Formula, Symmetry, Case, Theory, Result, observed
BiRuTe, P2_1/c, start: r²SCAN, G0W0 from r²SCAN, "minimum direct G0W0 band gap (r2SCAN starting point) 0.99 eV; Eg,dir − Eg (G0W0 on r2SCAN) 0.33 eV", -
ZnIn2S4, P3m1, -, r²SCAN+rVV10, theoretical band gap of the free-standing monolayer 0.00 eV, -
SmPO4, P6_222, -, r2SCAN, elastic shear modulus 58 GPa; elastic modulus 149 GPa, "SmPO4 (P21/c): shear modulus = 62 GPa (polycrystal), Young's modulus = 160 GPa (polycrystal)"
PtZnSn, Pnma, -, r²SCAN+rVV10, theoretical density 12.00 g/cc; E_compound − E_competing phases 71 meV/atom; atomisation energy per atom 4.19 eV per atom; density of states at the Fermi level 0.37 per eV per atom, -
TiAl2Si, I4/mmm, -, r2SCAN, enthalpy of formation -0.33 eV per atom, -
Li10Sc3TeBr17, P2/m, -, r2SCAN, enthalpy of formation -1.77 eV per atom, -
CaPt3, Pm-3m, -, PBE, net magnetic moment μ 0.00 μ_B/atom, -
HfZrO4, I4_1/a, -, HSE06, theoretical direct band gap 6.03 eV, -
CaAl2Si2-type BaCd2As2, -, -, HSE06, theoretical direct band gap 0.98 eV, "band gap = 0.73 eV (powder, photoluminescence)"
PbSn3S4, Cmc2_1, -, r²SCAN+rVV10, volume 24.9 A^3/atom, -
NaNbTe2, P63/mmc, -, r²SCAN+rVV10, theoretical density 6.13 g/cc; atomisation energy per atom 3.98 eV per atom, -
Bi5CuS8, C2/m, -, HSE06, theoretical direct band gap 0.49 eV; theoretical band gap including spin-orbit coupling 0.19 eV, -
LaCl, P6_3/mmc, "wavelength: 633, thickness: 10", r²SCAN+rVV10, b* component in CIE L*a*b* color space 12; C* 13; flat-surface solar absorptance 40 %; luminous transmittance in daylight (10 nm film) 54 %; hyperbolic window width ΔE 0.89 eV; difference in %R between polarizations (λ = 633 nm) 52 points, -
YFe2H, C2/m, -, r2SCAN, site magnetic moment (max.) 2.90 μB; magnetisation μ0M 0.85 T; magnitude of the spin polarization at the Fermi level 7 %; E(lowest non-FM order) − E(FM) 140 meV per magnetic atom, -
Ba2AsCl, P63/mmc, -, G0W0 from r²SCAN (with r²SCAN's spin-orbit coupling added), "theoretical direct bandgap Eg,dir (G0W0 with SOC) 2.37 eV; theoretical Eg,dir − Eg (G0W0+SOC) 0.07 eV", -
Sr6MgH12Br2, P-3, -, r2SCAN, enthalpy of formation -0.88 eV per atom, -